CoTe [P6_3/mmc, hexagonal] / r2SCAN+rVV10 / maximum local magnetic moment 1.49 μB / Js 0.00 T / magnitude of the spin polarisation of the Fermi-level density of states 0.0 % / energy of the lowest non-ferromagnetic order relative to the ferromagnetic state -15 meV per magnetic atom
Gd13Pd2Ga3 [Immm, orthorhombic] / a learned potential, which relaxed it where DFT didn't / average atomic volume at the MLIP-relaxed geometry 27.51 Å³ per atom / E_form (relaxed and evaluated with an ML potential) -0.392 eV/atom / MLIP E_hull (MLIP-relaxed structure) 56 meV/atom
hexagonal Li3P [P63/mmc] / LAK / enthalpy of formation -0.77 eV/atom
BaCd(CO3)2 [P2_1/m, monoclinic] / r2SCAN meta-GGA / calculated energy band gap 3.98 eV
orthorhombic PrFeO3 / r2SCAN+U / rigidity modulus 85 GPa / tensile modulus 220 GPa
RbLiCrO4 [P31c, trigonal] / r2SCAN meta-GGA / magnetic moment per atom 0.00 μB per atom
Sr2H3Cl [P-3m1, trigonal] / r2SCANh / enthalpy of formation -1.24 eV/atom
YCl3 [P6_3/m, hexagonal] / r2SCAN+D4 / atomic volume 23.8 Å³ per atom; vs experiment: YCl3 (C2/m): volume = 31.05 Å³/atom (diffraction)
KV3Te3 [P-6, hexagonal] / DFT (PBEsol) / crystallographic density Dx 5.48 g cm⁻³ / Fermi-level density of states 0.72 per eV per atom
Ra2CdWO6 [I-42m, tetragonal] / r2SCANh / magnetic moment per atom 0.00 μB per atom
BiPdO2Br [P4mm, tetragonal], no spin / r2SCAN+rVV10 / enthalpy of formation -0.81 eV/atom
Cs2Hg3S4 [Ibam, orthorhombic] / r2SCAN+rVV10 / atomic volume 29.0 Å³ per atom; vs experiment: volume = 29.19 Å³/atom (293 K, diffraction)
CaPbFe2O5 [Amm2, orthorhombic] / r2SCAN meta-GGA / crystallographic density Dx 6.57 g cm⁻³ / energy above the convex hull of competing phases 55 meV/atom / atomization energy per atom 5.06 eV/atom
Fe3VO4(OH)4 [Cm, monoclinic] / r2SCAN+U / enthalpy of formation -1.57 eV/atom
Cu2MgO4 [Fd-3m, cubic], compare: mixture / DFT (PBEsol) / PBEsol equilibrium volume 10.25 Å³ per atom / PBEsol formation energy -1.048 eV/atom / maximum atomic moment m_max at the PBEsol level 0.93 μB
kermesite (Sb2OS2) / r2SCAN+D4 / enthalpy of formation -0.68 eV/atom
NaCuFe2S4 [P2_1, monoclinic] / r2SCAN meta-GGA / magnetic moment per atom 0.00 μB per atom
Sc2ZrFe6 [I4_1/amd, tetragonal] / r2SCAN meta-GGA / magnetic moment per atom 1.15 μB per atom
PdAu2I2Cl2 [P-1] / r2SCAN+rVV10 / enthalpy of formation -0.28 eV/atom
KGaO2 [Ima2, orthorhombic] / r2SCAN meta-GGA / crystallographic density Dx 3.80 g cm⁻³ / energy above the convex hull of competing phases 27 meV/atom / atomization energy per atom 4.36 eV/atom; vs experiment: KGaO2 (Pbca): density = 3.78 g/cm³
NaTl2VO4 [P21/m] / r2SCAN+rVV10 / calculated energy band gap 3.08 eV
Li2CuO2 [Immm, orthorhombic] / r2SCAN+rVV10 / rigidity modulus 50 GPa / tensile modulus 129 GPa
EuSbO4 [P2/c, monoclinic] / r2SCAN meta-GGA / enthalpy of formation -2.29 eV/atom
CaYO2(NO2) [Cmm2, orthorhombic] / an optimally tuned hybrid with spin-orbit coupling / calculated energy band gap 4.66 eV